DFT results

Task: estimate the LDA result for rock-salt TiC [Fm-3m].
Answer: D(E) averaged from about 0.4 eV below to about 0.4 eV above EF 0.155 states/eV per atom, G_VRH 203.0 GPa, Young's modulus (Voigt–Reuss–Hill average) 494.2 GPa, C11 598.2 GPa, C12 137.6 GPa and C44 186.7 GPa
As measured, it has a shear modulus of 192.9 GPa (isotropic average), a Young's modulus of 450 GPa, a C11 of 513 GPa (single crystal, 298 K), a C12 of 113 GPa (cubic, single crystal, 298 K) and a C44 of 175 GPa (NaCl structure).

Q: What does PBEsol give for tetragonal PbZrBa2O6 [I4/m]?
A: The B0 is 139 GPa.

Task: estimate the PBEsol result for the (110) monoclinic Ni3Co2Fe5 surface [P2/m] (8.5 Å film).
Answer: D(E) averaged from about 0.2 eV below to about 0.2 eV above EF 0.980 states/eV per atom, near-EF spin polarization -54.87 % and largest local magnetic moment (spin contribution) 2.860 μ_B

Q: What does PW91 give for the (100) orthorhombic SnCu2Ag surface [Pmmn] (4.4 Å film)?
A: The work function φ is 4.47 eV.

Task: estimate the PET-OMat-S+D3(BJ) (machine-learned potential) result for Te substituting for Cl in Na2HCl [R-3m] (under -0.8% of biaxial strain in the (0001) plane ({111} on the underlying cubic axes), 1 in 7).
Answer: substitution energy 4.07 eV

Task: estimate the LDA result for hcp Ni [P63/mmc].
Answer: net magnetization 0.58 Bohr magnetons per atom
In experiments on Ni (Fm-3m), the saturation moment per atom is 0.62 μB (experimental value quoted from the CRC Handbook).

Q: What does PBE give for the (11-20) trigonal SnNiAuIn surface [P3m1] (8.4 Å film)?
A: The average nearest-neighbour interatomic distance is 2.599 angstrom, the film thickness (nucleus to nucleus) is 6.386 angstrom and the shortest interatomic distance is 2.540 angstrom.

Task: estimate the SevenNet-0 (machine-learned potential) result for orthorhombic WMoNb2Ta2P6 [Amm2].
Answer: polycrystalline transverse sound velocity 2.772 km s⁻¹ and Debye temperature from elastic wave velocities 372.2 K

Q: What does PBEsol give for the (001) orthorhombic SnAuNi2 surface [Cmcm] (4.3 Å film)?
A: The average nearest-neighbour interatomic distance is 2.564 angstrom, the film thickness (nucleus to nucleus) is 2.841 angstrom and the shortest interatomic distance is 2.550 angstrom.

Task: estimate the PET-OMat-S (machine-learned potential) result for Cd at the Ga position in rhombohedral GaInSc2O6 [R3] (1 in 4).
Answer: substitution energy 3.06 eV

Q: What does PBE give for the (100) surface of In3P2As [I-4m2] (6.4 Å film)?
A: The ionization potential is 5.07 eV.

Task: estimate the LDA result for orthorhombic Pt5PdFe2 [Fmmm] (remark: doubtful: it includes the strain energy of another functional's geometry).
Answer: FePd3–FePt3 mixing energy (Pmmm endmembers as reference) -24.97 meV atom⁻¹

Task: estimate the PBE0 result for Ge substituting for P (next to 2 Cd and 2 Ta) in Cd2GaTaP4 [Pmm2] (1 in 16).
Answer: theoretical largest energy gap near the Fermi level 0.948 eV, theoretical energy of the lowest unoccupied state relative to the highest occupied state 0.948 eV and largest local magnetic moment (spin contribution) 0.140 μ_B

Task: estimate the PBEsol result for H at the O position (next to 1 Ti) in tetragonal PTO [P4mm] (5.56% H).
Answer: lattice parameter a 3.917 angstrom, lattice parameter c 3.984 angstrom, mean dopant–nearest-neighbour distance 2.042 angstrom and ΔV_atom/V_atom -2.886 %

Task: estimate the PBE result for Sc3AlN4 [C2/m].
Answer: average distance from Sc to its 6 nearest neighbors 2.229 angstrom

Q: What does rVV10 give for a 2D sheet of tetradymite-type Sb2SeTe2 [R-3m] (3 layers)?
A: The ionization potential is 4.99 eV.

Task: estimate the r2SCAN result for the (010) surface of Hf4ZrN5 [Immm] (6.8 Å film) (remark: doubtful: it includes the strain energy of another functional's geometry).
Answer: surface formation energy 1.67 J/m²

Q: What does PET-MAD-S 1.6 (machine-learned potential) give for Si2C [Pm]?
A: The mean atomic volume is 13.2 Å3/atom.

Task: estimate the r²SCAN+D3(BJ) result for P at the Se position in hexagonal WTaS2Se2 [P-6m2] (1 in 8).
Answer: lattice parameter a 3.316 angstrom, lattice parameter c 12.50 angstrom, mean dopant–neighbour distance over the 3 closest atoms 2.388 angstrom and ΔV_atom/V_atom -0.468 %

Q: What does r2SCAN give for Sb at the Zr position (site 1 of 2) in orthorhombic Zr3GeO8 [Cmmm] (1 in 12)?
A: The substitution energy is 7.42 eV.

Q: What does rev-vdW-DF2 give for a 2D sheet of rhombohedral GeBi2Te4 [R-3m] (2 layers)?
A: The EA is 4.42 eV.

Q: What does PET-MAD-S 1.6 (machine-learned potential) give for a neutral N vacancy (site 2 of 2) in HfTaN2 [Amm2] (36-atom cell, from the pure elements)?
A: The ΔEf is 2.70 eV.

Task: estimate the PBEsol result for W at the Ta position in monoclinic Nb2TaC3 [P2/m] (1 in 4).
Answer: lattice parameter a 5.437 angstrom, unit-cell parameter b 3.137 angstrom, lattice parameter c 7.684 angstrom, mean dopant–neighbour distance over the 6 closest atoms 2.201 angstrom and ΔV_atom/V_atom -0.622 %

Task: estimate the PBE result for the (110) tetragonal Na2SeO surface [P4/mmm] (4.1 Å film).
Answer: average nearest-neighbour interatomic distance 2.424 angstrom, film thickness (nucleus to nucleus) 2.219 angstrom and shortest interatomic distance 2.416 angstrom

Task: estimate the r²SCAN+D3(BJ) result for Nb4S5Se3 [P3m1].
Answer: lattice parameter a 3.376 angstrom and lattice parameter c 24.90 angstrom

Task: estimate the PBEsol result for tetragonal LaC2 [I4/mmm].
Answer: D(E) averaged from about 0.2 eV below to about 0.2 eV above EF 0.331 states/eV per atom and Fermi-surface average of vF 7.471 10⁵ m/s

Task: estimate the PET-MAD-S 1.6 (machine-learned potential) result for monoclinic Al2CuAu [P21/m].
Answer: formation enthalpy -0.22 eV per atom

Task: estimate the MACE-MPA-0 (machine-learned potential) result for the (010) marcasite-type nickel diantimonide surface (12.6 Å film).
Answer: surface formation energy 0.60 J/m²

Task: estimate the PBEsol+D3(BJ) result for the (100) tetragonal Al3PAs2 surface [I-4m2] (8.0 Å film).
Answer: ionization potential 5.36 eV

Q: What does r2SCAN give for Ga at the Sn position (next to 2 C and 2 Ge) in triclinic SnSi2CGe2 [P1] (1 in 6)?
A: The substitution energy is -0.69 eV.

Q: What does r2SCAN give for the (11-20) surface of Ga2S3 [R-3] (6.2 Å film) (remark: doubtful: the cells may differ in a second way, such as a distortion that only some of them made, so their differences needn't come from the stated change)?
A: The average nearest-neighbour interatomic distance is 2.237 angstrom, the film thickness (nucleus to nucleus) is 6.454 angstrom and the shortest interatomic distance is 2.171 angstrom.

Q: What does HSE06 give for tetragonal MnCs2HF5 [I4mm]?
A: The largest local magnetic moment (spin contribution) is 3.047 μ_B.